Computed values

PBEsol gives cubic perovskite PbSnO₃ (+1% uniaxial strain along [001]) an average volume per atom of 13.6 Å^3/atom. As measured, unstrained PbSnO3 (Fd-3m) has a volume of 15.39 Å³/atom (diffraction).
PBE gives BaPbTi2O6 (space group Amm2) an average volume per atom of 13.1 Å^3/atom.
PBE predicts that B2 MgAg (space group Pm3̄m) has an average volume per atom of 18.8 Å^3/atom. In the lab, it shows a volume of 18.16 Å³/atom (diffraction).
PET-OMat-S (machine-learned potential) gives hexagonal Al3 As8 Nb3 (space group P6̄) an average volume per atom of 25.2 Å^3/atom.
MACE-MPA-0 (machine-learned potential) gives GeSi4C4Sn (space group Imm2) an average volume per atom of 13.4 Å^3/atom.
r²SCAN gives tetragonal Ge1 Sb2 Se4 (space group I4̄m2) (at 0.5 GPa) an average volume per atom of 25.8 Å^3/atom.
MACE-MPA-0 (machine-learned potential) gives monoclinic C1 N3 Ti4 (space group C2/m) (+2% biaxial strain in the (010) plane) an average volume per atom of 9.9 Å^3/atom.
PET-OMat-S (machine-learned potential) predicts that cubic Bi1 Cl6 Cs2 K1 (space group Fm3̄m) has an average volume per atom of 37.9 Å^3/atom.
PBE gives CsCl-type CuZr (+3% biaxial strain in the (111) plane) an average volume per atom of 18.1 Å^3/atom.
PBEsol gives cuprite-type Ag₂O (-0.5% biaxial strain in the (001) plane) an average volume per atom of 17.3 Å^3/atom. In experiments on unstrained Ag2O (Pn-3m), the volume is 17.50 Å³/atom (diffraction).
PET-OMat-S (machine-learned potential) gives tetragonal Co7 Cu1 (space group P4/mmm) an average volume per atom of 11.0 Å^3/atom.
PBE predicts that trigonal Al5 In1 N6 (space group P31m) has an average volume per atom of 11.4 Å^3/atom.
PET-OMat-S (machine-learned potential) gives tetragonal Hf1 Sb2 Se2 Sr1 (space group P4mm) an average volume per atom of 26.3 Å^3/atom.
MACE-MPA-0 (machine-learned potential) predicts that rhombohedral Co7 Mo3 Nb2 W1 (space group R3m) (+0.75% biaxial strain in the (11-20) plane) has an average volume per atom of 13.2 Å^3/atom.
LDA predicts that trigonal LiNbO₃ (-0.5% biaxial strain in the (10-10) plane) has an average volume per atom of 10.1 Å^3/atom. When unstrained LiNbO3 (R3c) is measured, the volume is 10.62 Å³/atom (293 K, diffraction).
PBE predicts that Mg2TiGeO6 (space group R3) (+1.6% biaxial strain in the (0001) plane) has an average volume per atom of 10.5 Å^3/atom.
rev-vdW-DF2 gives tetragonal Al2 Pb1 Te4 (space group I422) an average volume per atom of 33.3 Å^3/atom.
PBEsol predicts that L12 ScIr₃ has an average volume per atom of 14.8 Å^3/atom.
PBEsol gives corundum-type Ga₂O₃ an average volume per atom of 9.7 Å^3/atom. Experimentally, Ga2O3 (C2/m) has a volume of 10.44 Å³/atom (273 K, diffraction).
PBE gives Mo3Co2Al6 (space group P-1) an average volume per atom of 14.3 Å^3/atom.
LDA predicts that rhombohedral Bi1 Sb1 Se3 (space group R3m) has an average volume per atom of 26.4 Å^3/atom.
PBEsol+U gives rhombohedral Al1 Cd1 In1 O4 (space group R3m) an average volume per atom of 12.2 Å^3/atom.
PBEsol predicts that Ba3SrTe4 (space group Pm-3m) (+2% uniaxial strain along [110]) has an average volume per atom of 40.8 Å^3/atom.
PBE predicts that CsPbSnI5 (space group Fmmm) has an average volume per atom of 44.5 Å^3/atom.
PBE predicts that monoclinic Bi1 Ge1 Mg10 (space group C2) (+2.4% biaxial strain in the (001) plane) has an average volume per atom of 23.4 Å^3/atom.
PBEsol predicts that tetragonal Hg1 S2 Se2 Si1 Zn1 (space group P4̄) (-3% biaxial strain in the (110) plane) has an average volume per atom of 21.7 Å^3/atom.
PBEsol gives trigonal C2 Hf1 Si1 (space group P3m1) an average volume per atom of 13.0 Å^3/atom.
SevenNet-0 (machine-learned potential) predicts that trigonal Mn1 Pd1 Te2 (space group P3̄m1) (-1.5% uniaxial strain along [0001]) has an average volume per atom of 22.8 Å^3/atom.
PET-MAD-S 1.6 (machine-learned potential) predicts that Ru2PtAg (space group P3m1) has an average volume per atom of 14.8 Å^3/atom.
PBE gives cubic Ga (space group I4̄3d) (-3% uniaxial strain along [110]) an average volume per atom of 18.9 Å^3/atom. When unstrained Ga (Cmcm) is measured, the volume is 18.68 Å³/atom (257 K, diffraction).
Tersoff (force field) predicts that rhombohedral ordered Si₀.₅Ge₀.₅ (space group R3̄m) (+0.5% uniaxial strain along [0001]) has an average volume per atom of 21.3 Å^3/atom.
PBE predicts that wurtzite InP (space group P63mc) (+4.5% uniaxial strain along [0001]) has an average volume per atom of 27.1 Å^3/atom. As measured, unstrained InP (F-43m) has a volume of 25.41 Å³/atom (diffraction).